Simulation summary

| Formula | Symmetry | Functional | E$_{f}$ [eV atom⁻¹] | experiment |
|---|---|---|---|---|
| CeYP$_{2}$ | No. 166 | r²SCAN | -1.82 | - |
| Cs$_{2}$Mg$_{2}$Te$_{3}$ | No. 12 | r²SCAN+rVV10 | -1.21 | - |
| orthorhombic perovskite GdRuO$_{3}$ | - | r²SCAN | -2.38 | - |
| NbAu$_{8}$ | No. 139 | r²SCAN | 0.03 | - |
| FrTlI$_{2}$ | No. 166 | r²SCAN+rVV10 | -1.18 | - |
| YRuRh | No. 74 | r²SCAN | -0.54 | - |
| CdIr$_{2}$F$_{12}$ | No. 15 | r²SCAN | -1.83 | - |
| Mg$_{2}$Pt$_{5}$Au | No. 55 | r²SCAN | -0.58 | - |
| Ca$_{3}$Ni$_{4}$Ga$_{4}$ | No. 217 | r²SCAN | -0.51 | - |
| Ti$_{4}$FeRh | No. 123 | r²SCAN | -0.37 | - |
| Fe$_{2}$CoInN | No. 123 | r²SCAN | 0.01 | - |
| InGa$_{5}$I$_{6}$ | No. 12 | r²SCAN+rVV10 | -0.30 | - |
| Sr$_{5}$Al | No. 123 | r²SCAN | -0.05 | - |
| MgV2O4 | P1 | r²SCAN+U | -2.69 | - |
| C$_{6}$H$_{12}$ClNO$_{3}$ | No. 4 | r²SCAN+rVV10 | -0.48 | - |
| RhPt$_{2}$Zn$_{8}$ | No. 71 | r²SCAN | -0.42 | - |
| RbZn$_{2}$MnCl$_{8}$ | No. 2 | r²SCAN+U+rVV10 | -1.45 | - |
| Zr2Ir2Sn | P4/mbm | r²SCAN | -0.83 | - |
| Ca$_{2}$Zn$_{2}$Ga | No. 71 | r²SCAN | -0.38 | - |
| NdFeO3 | Pnma | r²SCAN+U | -2.81 | formation enthalpy = -1362 kJ/mol (298.15 K) |
| ZrTiCSe | No. 187 | r²SCAN | -1.28 | - |
| Ca$_{2}$MgSn | No. 225 | r²SCAN | -0.47 | - |
| Cd$_{2}$FeI$_{6}$ | No. 12 | r²SCAN+U+rVV10 | -0.61 | - |
| Ra$_{2}$MnCmO$_{6}$ | No. 225 | r²SCAN+U | -2.73 | - |